First-principles data

Calculations on zincospiroffite (Zn₂Te₃O₈) with r2SCAN+rVV10, corrected for spin-orbit coupling yield a computed least direct gap of 3.73 eV.
Calculations on rhombohedral Na₂SrGeS₄ in R3c, #161 (on the r2SCAN structure) with mTASK yield a computed least direct gap of 4.39 eV. Experimentally, it has a band gap of 3.8 eV (powder, optical absorption edge).